Computed values

InBa₂NbO₆ (space group P4/mmm, no. 123) was studied in SevenNet-0 (machine-learned potential), where its elastic stiffness coefficient c44 equals 65.03 GPa, its polycrystalline Poisson's ratio ν (Hill average) equals 0.266, its longitudinal sound velocity vl (polycrystalline) equals 5.904 km s⁻¹, its transverse elastic wave velocity in the polycrystal equals 3.332 km s⁻¹ and its Debye temperature from elastic constants equals 447.3 K.

LaYO₃ (space group P-3m1, no. 164) was studied in PBEsol, where its lattice parameter a equals 3.776 angstrom, its lattice parameter c equals 11.82 angstrom, its density ρ equals 6.272 g cm⁻³ and its mean distance to the closest neighbouring atom equals 2.333 angstrom.

Within rev-vdW-DF2, α-PbO (-1.5% biaxial strain in (001), no Poisson relaxation) is found to have a mean distance to the closest neighbouring atom of 2.326 angstrom, a smallest first-neighbour distance of oxygen of 2.326 angstrom and a longest O bond length in the first coordination shell of 2.326 angstrom.

Within LDA, AgAlTe2 (space group P3m1) (remark: doubtful: it includes the strain energy of another functional's geometry) is found to have a formation energy from the elements of -0.18 eV/atom.

Within PET-OMat-S (machine-learned potential), ordered AlP₀.₅As₀.₅ (space group R3m, no. 160) (+2.4% biaxial strain in (0001), no Poisson relaxation) is found to have an E_strained − E_unstrained of 13.98 meV per atom and a half-trace of the in-plane stress tensor (compression negative) of 4.003 GPa.

Ru4GeSi3 (space group R3) was studied in PBE, where its density ρ equals 8.552 g cm⁻³, its mean distance to the closest neighbouring atom equals 2.411 angstrom, its lattice parameter a equals 6.724 angstrom, its lattice parameter c equals 8.348 angstrom and its mean bond length between the Ru site and its 13 nearest neighbours equals 2.733 angstrom.

Within HSE06@PBE, La₂YAl₃O₉ (space group P4/mmm, no. 123) is found to have a theoretical energy gap of 4.96 eV.

CoNb₃S₆ (space group P6₃22, no. 182) (-1.5% isotropic strain within the (0001) plane) was studied in SevenNet-0 (machine-learned potential), where its E_strained − E_unstrained equals 5.711 meV per atom and its half-trace of the in-plane stress tensor (compression negative) equals -3.708 GPa.

Cs₂SnClI₅ (space group I4mm, no. 107) (P = 1 GPa) was studied in r²SCAN+D3(BJ), where its theoretical direct gap Eg,dir equals 0.412 eV.

Within PW91, ilmenite-type ZnSnO₃ (remark: doubtful: it includes the strain energy of another functional's geometry) is found to have a ΔE (vs. R32 phase) of -5.67 meV per atom.

Within SevenNet-0 (machine-learned potential), ZrV₂N₃ (space group I4/mmm, no. 139) is found to have an elastic stiffness coefficient c11 of 348.5 GPa, an elastic stiffness coefficient c12 of 283.0 GPa, an elastic stiffness coefficient c13 of 193.8 GPa, an elastic stiffness coefficient c33 of 450.5 GPa and an elastic stiffness coefficient c44 of -26.99 GPa.

ScLaO₃ (space group R32, no. 155) was studied in SevenNet-l3i5 (machine-learned potential), where its VRH shear modulus G equals 49.81 GPa, its isotropic Young's modulus in the Voigt–Reuss–Hill (VRH) scheme equals 132.4 GPa, its elastic stiffness coefficient c11 equals 236.4 GPa, its elastic stiffness coefficient c12 equals 130.2 GPa, its elastic stiffness coefficient c13 equals 83.94 GPa and its elastic stiffness coefficient c33 equals 147.0 GPa.

Within r²SCANh, ferroelectric orthorhombic HfO₂ is found to have a theoretical energy gap of 5.81 eV. Experimentally, HfO2 (phase not stated) has a band gap of 5.68 eV.

Within r2SCAN, Li₂TaSbO₆ (space group R-3, no. 148) is found to have a hole effective mass (harmonic mean over directions) of 2.175 mₑ.

Within PBE, CoNi2Si6 (space group P-3m1) (+2.25% shear strain between [1-100] and [0001]) is found to have a mean distance to the closest neighbouring atom of 2.317 angstrom, a smallest first-neighbour distance of cobalt of 2.296 angstrom and a longest Co bond length in the first coordination shell of 2.334 angstrom.

Within PBEsol, WMoN2 (space group P63/mmc) (-1.5% biaxial strain in the (0001) plane) is found to have a V/N of 9.7 Å3/atom.

CuAu-ordered InGaP2 (space group P-4m2) (+3% biaxial strain in the (001) plane) was studied in PBE, where its relative change in the (001) interplanar spacing equals -2.864 %.

Within MACE-MPA-0 (machine-learned potential), Ba₃ZnP₂Te (space group P4/mmm, no. 123) is found to have an elastic stiffness coefficient c44 of 10.75 GPa.

ZrTi₂N₃ (space group C2/m, no. 12) (+1.2% isotropic strain within the (010) plane) was studied in LDA, where its theoretical energy gap equals 0.00 eV.

Within LDA, Hf2ZrWC4 (space group C2/m) (remark: doubtful: it includes the strain energy of another functional's geometry) is found to have a formation energy from the elements of -0.74 eV/atom.

ordered Hf₀.₅Ti₀.₅N (space group C2/m, no. 12) (+1.6% isotropic strain within the (001) plane) was studied in PBE, where its electronic DOS in a window of about ±0.2 eV centered on the Fermi energy equals 0.440 states/eV per atom, its E_strained − E_unstrained equals 8.848 meV per atom and its half-trace of the in-plane stress tensor (compression negative) equals 8.018 GPa.

Within GFN1-xTB (tight binding), zincblende GaN (space group F-43m, no. 216) is found to have a bulk modulus B of 97 GPa. Experimentally, GaN (wurtzite, P63mc) has a bulk modulus of 195 GPa.

FeCoMnNi (space group Pmmm, no. 47) (+2% [100] uniaxial strain, lateral dimensions fixed) was studied in PBEsol, where its electronic DOS in a window of about ±0.2 eV centered on the Fermi energy equals 1.426 states/eV per atom, its avg. Fermi velocity vF equals 2.497 10⁵ m/s, its spin polarization ratio near the Fermi energy equals 36.75 %, its largest local spin magnetic moment μ_spin equals 1.719 μB, its E_strained − E_unstrained equals 4.149 meV per atom and its uniaxial tensile stress (negative in compression) equals 5.991 GPa.

Pb₂TiMnO₆ (space group P4/mmm, no. 123) (-1% isotropic strain within the (001) plane) was studied in PBE, where its relative change in the (001) interplanar spacing equals 0.876 %.

Within PW91, HgSe₂ (space group Pa-3, no. 205) is found to have an electronic DOS in a window of about ±0.4 eV centered on the Fermi energy of 0.269 states/eV per atom.

ordered InSb₀.₂₅As₀.₇₅ (space group P-43m, no. 215) was studied in r2SCAN, where its V/N equals 30.2 Å3/atom.

SrSnO₃ (space group Imma, no. 74) (+2.4% axial strain in the [100] direction) was studied in PBE, where its E_strained − E_unstrained equals 4.748 meV per atom and its uniaxial tensile stress (negative in compression) equals 4.774 GPa.

RuCoPd₂Si₈ (space group P2/m, no. 10) was studied in PBEsol (remark: doubtful: it includes the strain energy of another functional's geometry), where its formation energy from the elements equals -0.39 eV/atom.

hawleyite (CdS) (-1% axial strain in the [111] direction) was studied in Stillinger-Weber (force field), where its V/N equals 24.7 Å3/atom. When unstrained CdS (F-43m) is measured, the volume is 24.81 Å³/atom (diffraction).

Within HSE06@PBE, BN (space group P6₃/mmc, no. 194) (+0.5% isotropic strain within the (0001) plane) is found to have a theoretical energy gap of 4.84 eV. When unstrained BN (hexagonal, P63/mmc) is measured, the band gap is 5.9 eV (direct).

Hg4SSeTe2 (space group Pm) was studied in PBEsol, where its density ρ equals 7.857 g cm⁻³, its mean distance to the closest neighbouring atom equals 2.647 angstrom, its lattice parameter a equals 7.267 angstrom, its unit cell dimension b equals 4.432 angstrom, its lattice parameter c equals 7.669 angstrom and its conventional unit-cell parameter β equals 90.04 deg.

Within r2SCAN, RhCoAl₂ (space group C2/m, no. 12) (remark: not the ground state; doubtful) is found to have a formation energy from the elements of -0.46 eV/atom.